Computed values

When BaMg₃ (P6₃/mmc) is calculated with DFT-HSE06 (remark: doubtful: it includes the strain energy of another functional's geometry), the formation energy is 0.01 eV per atom.

When HfNiGe (P6₃mc) is calculated with WC (remark: doubtful: it includes the strain energy of another functional's geometry), the formation energy is -0.78 eV per atom.

When Mg₂PtS₄ (Imma) is calculated with DFT-PBEsol, the formation energy is -0.90 eV per atom.

We ran MACE-MPA-0 (machine-learned potential) on Ba₂Zn₂Al (C2/m) and found that its formation energy is -0.18 eV per atom.

When Rb₂NbI₆ (Fm3̄m) is calculated with DFT (LDA), the formation energy is -1.28 eV per atom.

We ran TM on Mg₃CdZn₂Te₃S₃ (Pm) (remark: doubtful: it includes the strain energy of another functional's geometry) and found that its formation energy is -0.78 eV per atom.

We ran DFT-PBEsol on WNi2Co (Ama2) and found that its formation energy is -0.10 eV per atom.

When Mg2Sc2Pt3 (R-3m) is calculated with DFT-r2SCAN, the formation energy is -1.08 eV per atom.

We ran DFT-PBEsol on LaNdAl₂O₂Se₄ (Cm) and found that its formation energy is -2.05 eV per atom.

We ran DFT-r2SCAN on MgAgCl₃ (P3̄1m) and found that its formation energy is -1.51 eV per atom.

When ordered Hf₀.₅Zr₀.₅Se₅ (Amm2) is calculated with r2SCAN+D3(BJ)-ATM+SOC, the formation energy is -0.77 eV per atom.

We ran DFT-PBEsol on CoCuSn₆ (R3̄) and found that its formation energy is 0.02 eV per atom.

When triclinic CaSi₂O₅ is calculated with DFT-PBEsol, the formation energy is -2.97 eV per atom. When it is measured, the formation enthalpy is -2483 kJ/mol, or -3.217 eV per atom (by high-temperature oxide melt calorimetry).

When Y₂FeCo₃ (P6₃/mmc) is calculated with DFT-HSE06 (remark: doubtful: it includes the strain energy of another functional's geometry), the formation energy is -0.02 eV per atom.

When Y2ScIn2 (P4/mbm) is calculated with r2SCAN+D3(BJ), the formation energy is -0.56 eV per atom.

We ran DFT-r2SCAN on Sr3Pd2Sn3 (C2/m) and found that its formation energy is -0.75 eV per atom.

When K₂MoOF₅ (I4mm) is calculated with DFT-HSE06, the formation energy is -2.75 eV per atom.

We ran DFT-PBEsol on ZnCd4Se5 (I-4) and found that its formation energy is -0.58 eV per atom.

When Ca₄Tl₄S₄Br₃Cl (R3m) is calculated with r2SCAN+rVV10, the formation energy is -1.78 eV per atom.

We ran DFT-r2SCAN on Li₆Sn₂SiF₁₈ (P3) and found that its formation energy is -3.10 eV per atom.

When Pb₂Cd₂S₃Te (Cm) is calculated with DFT-r2SCAN, the formation energy is -0.61 eV per atom.

When MgAl₃Sc₂Cd₂ (Immm) is calculated with DFT-r2SCAN, the formation energy is -0.27 eV per atom.

We ran DFT-r2SCAN on TlHF₂ (I4/mcm) and found that its formation energy is -1.83 eV per atom.

We ran r2SCAN+D3(BJ) on ScAl₂Si (I4̄m2) and found that its formation energy is -0.42 eV per atom.